1. SnSrNa₂Te₄ [I4̄2m]: PET-MAD-S 1.6 (machine-learned potential) (remark: without LO-TO splitting) top optical phonon 183 cm⁻¹
2. Pd₂CaRaO₆ [P3m1]: r²SCAN static permittivity 14.4
3. TiWP [Pmmn]: rVV10 (remark: doubtful: it includes the strain energy of another functional's geometry) energy of formation -0.47 eV per atom
4. calcium gallate (CaGa₂O₄) [Cmcm]: r²SCAN mean electron mass 0.29 electron masses
5. Zn₃Cd₃SeTe₅ [P3m1], under 0.5 GPa: Stillinger-Weber (force field) lowest optical phonon at the zone centre (negative if imaginary) 27.27 cm⁻¹
6. SnTi₂Ba₃O₉ [P3̄m1]: GGA-PBEsol (remark: doubtful) mean electron mass 1.36 electron masses
7. BiCa₂K₂As [P4mm]: r²SCAN mean electron mass 0.22 electron masses
8. rock-salt CaO [Fm-3m]: PET-OMAD-S (machine-learned potential) volume 13.5 Å³ per atom [expt.: volume = 13.95 Å³/atom (298 K, diffraction)]
9. Zr₄C₂SbP [P6̄m2]: r2SCAN+rVV10 density of states within about 0.2 eV of the Fermi level 0.472 states/eV per atom
10. cobalt digermanide (CoGe₂) [Fm3̄m]: PBEsol+DMFT largest lasting moment of a d shell in the paramagnet 0.088 μB, largest instantaneous moment of a d shell 1.332 μB, mass enhancement of the quasiparticles 1.184
11. TiSrGe [P4/nmm], constrained to the SrMnGe lattice: GGA-PBEsol lowest optical phonon at the zone centre (negative if imaginary) 86.48 cm⁻¹
12. Mg2Be3STe4 [R3m]: r²SCAN density 4.096 g/cm³, mean distance to the nearest neighbour 2.420 Å, lattice constant a 4.098 Å, lattice constant c 51.68 Å, mean distance from the Be site to its first shell of neighbours 2.412 Å
13. RhScH₆ [R3̄m]: GGA-PBEsol lowest optical phonon at the zone centre (negative if imaginary) 42.97 cm⁻¹
14. Sr₂SiF₈ [C2/m], +3% [001] uniaxial strain, lateral dimensions fixed: SevenNet-l3i5 (machine-learned potential) lowest optical phonon at the zone centre (negative if imaginary) 78.17 cm⁻¹
15. monoclinic HfO2 [P21/c]: GGA-PBEsol shear modulus (Hill average) 104.8 GPa, Young's modulus (Hill average) 268.2 GPa, Poisson's ratio (Hill average) 0.280, longitudinal speed of sound in a polycrystal 5.759 km/s, transverse speed of sound in a polycrystal 3.186 km/s [expt.: shear modulus = 109.2 GPa (powder, sonic resonance at room temperature), Young's modulus = 283.6 GPa (powder, sonic resonance at room temperature); HfO2 (phase not stated): Poisson's ratio = 0.2]
16. Au₂Ca₂AsP [P3m1], shear strain of +3.6% between the [0001] and [112̄0] directions: vdW-DF-cx calculated band gap 0.00 eV
17. Sn₂ZrS₂Se₄ [C2/m]: r2SCAN+rVV10+SOC (remark: doubtful) hole mass (harmonic mean over directions) 0.357 m_e
18. Fe4Co2Al3Si3 [Imm2]: HSE longitudinal speed of sound in a polycrystal 8.424 km/s, transverse speed of sound in a polycrystal 5.030 km/s, elastic Debye temperature 757.9 K
19. CoNi2Ga3 [P4/mmm], at 8 GPa: AM05 volume 11.2 Å³ per atom
20. PdPtRu₂ [P4/mmm]: GGA-PBEsol elastic Debye temperature 428.6 K
21. Sn₅SSe₄ [I4/mmm]: SevenNet-l3i5 (machine-learned potential) (remark: without LO-TO splitting) top optical phonon 162 cm⁻¹
22. SnPd₅ [R32]: rSCAN energy of formation -0.34 eV per atom
23. V₂SrBa₂O₈ [R3̄m]: DD-r2SCANH calculated smallest direct gap 7.001 eV
24. AlIn₂P₂As [Cm], under 0.5 GPa: r²SCAN volume 24.5 Å³ per atom